Calculated properties

formula  symmetry  case  lab value  functional  remark  result
W2Si  I4/mcm  neutral C interstitial, 24-atom cell, Si-rich  -  revTPSS  doubtful: it includes the strain energy of another functional's geometry  formation energy 2.5 eV
orthorhombic CsRbAu<sub>2</sub>  Amm2  (110)-oriented surface, 12.1 Å thick layer  -  DFT-PBEsol  -  specific surface energy 0.2 J m-2
Nb6NiCu  I4/mmm  -  -  SevenNet-l3i5 (machine-learned potential)  doubtful: it relaxed to a cell whose proportions differ from the given one's by over 8%  lowest zone-center optical phonon frequency (negative if imaginary) -48.85 cm⁻¹
tetragonal BaZrO<sub>3</sub>  I4/mcm  -  BaZrO3 (Pm-3m): Debye temperature = 544 K (from elastic constants, ultrasonic pulse echo)  rigid-ion Morse (force field)  doubtful  v<sub>L</sub> (polycrystal) 7.170 km s⁻¹; polycrystalline shear wave velocity 4.096 km s⁻¹; Debye temperature (elastic) 552.2 K
orthorhombic CaBiO<sub>2</sub>I  Cmcm  -  -  SevenNet-l3i5 (machine-learned potential)  without LO-TO splitting  maximum zone-center phonon frequency (no LO-TO splitting) 520 cm⁻¹
trigonal Hf<sub>3</sub>S<sub>4</sub>Te<sub>2</sub>  P3m1  Ta<sub>Hf</sub> defect (site 2 of 3), 1 out of 12  -  DFT (LDA)  doubtful: it includes the strain energy of another functional's geometry  substitution energy 2.1 eV
Fe2AgAl3  P4/mmm  (110) surface, 8.1 Å film  -  DFT-HSE06  doubtful: it includes the strain energy of another functional's geometry  specific surface energy 0.7 J m-2
orthorhombic GaAlP<sub>2</sub>  Pmm2  P<sub>Al</sub><sup>×</sup> defect (site 1 of 2), 48-atom simulation cell, with respect to the elemental phases  -  DFT (LDA)  doubtful: it includes the strain energy of another functional's geometry  formation energy 3.0 eV
VPd  -  (001) film, about 12 Å thick, with Ag for the outermost Pd  -  DFT-PBEsol  -  calculated band gap 0.0 eV
rhombohedral Zr<sub>6</sub>Fe<sub>7</sub>  R-3m  -  -  DFT-r2SCAN  doubtful: it includes the strain energy of another functional's geometry  E<sub>f</sub> -0.1 eV atom⁻¹
tetragonal WIr<sub>2</sub>Ga  P4/mmm  (110)-oriented surface, 8.0 Å thick layer  -  HSEsol+SOC  doubtful: it includes the strain energy of another functional's geometry  specific surface energy 3.1 J m-2
InSnSe<sub>3</sub>  -  2D sheet  -  DFT-PBEsol  -  ionization potential 5.7 eV
UPS  P4/nmm  -  ordered moment = 1.6 μB (ZrSiS type, for U)  DFT-r2SCAN  -  D(E) averaged from about 0.4 eV below to about 0.4 eV above E<sub>F</sub> 0.850 states/eV per atom; spin polarization around the Fermi energy 80.02 %; largest local spin magnetic moment μ<sub>spin</sub> 2.216 Bohr magnetons
Mn8Os2SiGe  C2/m  -  -  DFT-r2SCAN  -  net magnetic moment μ 2.3 μB/atom
tetragonal Zr<sub>2</sub>NbCN<sub>2</sub>  I4/mmm  N<sub>C</sub><sup>×</sup> defect, 30-atom simulation cell, with respect to the elemental phases  -  MACE-MPA-0 (machine-learned potential)  -  formation energy -0.8 eV
trigonal Sr<sub>3</sub>ScTi<sub>2</sub>O<sub>9</sub>  P-3m1  V<sub>Sr</sub><sup>×</sup> defect (site 2 of 2), supercell size: 30 atoms  -  DFT-HSE06  -  D(E) averaged from about 0.4 eV below to about 0.4 eV above E<sub>F</sub> 0.420 states/eV per atom
Mg<sub>2</sub>TaN<sub>3</sub>  -  (100) surface slab, ~10 Å slab cut parallel to the {11-20} planes of the hexagonal parent structure  -  DFT (LDA)  -  electron affinity χ 2.3 eV
Ni4Zn  I4/m  (110) surface, 7.8 Å film  -  DFT-PBEsol  -  work function 4.6 eV
trigonal Hf<sub>2</sub>TaS<sub>4</sub>Te<sub>2</sub>  P3m1  -  -  OFR2  -  D(E) averaged from about 0.4 eV below to about 0.4 eV above E<sub>F</sub> 0.374 states/eV per atom
α-Nb<sub>2</sub>C  Pnma  B<sub>C</sub> defect, 1 out of 8  -  MACE-MPA-0 (machine-learned potential)  -  substitution energy 0.6 eV
tetragonal Fe<sub>5</sub>PtPd<sub>3</sub>Ni  P4mm  (110)-oriented surface, 5.6 Å thick layer  -  HSE03  -  D(E) averaged from about 0.2 eV below to about 0.2 eV above E<sub>F</sub> 0.332 states/eV per atom; spin polarization around the Fermi energy -33.98 %; largest local spin magnetic moment μ<sub>spin</sub> 3.600 Bohr magnetons
tetragonal KAgC<sub>2</sub>  P4/mmm  Cu<sub>Ag</sub> defect, 1 out of 8  -  SOGGA11-X  -  calculated widest band gap in the vicinity of the Fermi level 4.863 eV; calculated HOMO-LUMO gap 4.863 eV
tetragonal BaIr<sub>4</sub>In<sub>6</sub>  I-42m  -  -  DFT-HSE06  -  calculated band gap 0.0 eV
orthorhombic Pt<sub>6</sub>Cu<sub>5</sub>Al  Cmmm  (010)-oriented surface, 11.7 Å thick layer  -  DFT-r2SCAN  -  specific surface energy 2.0 J m-2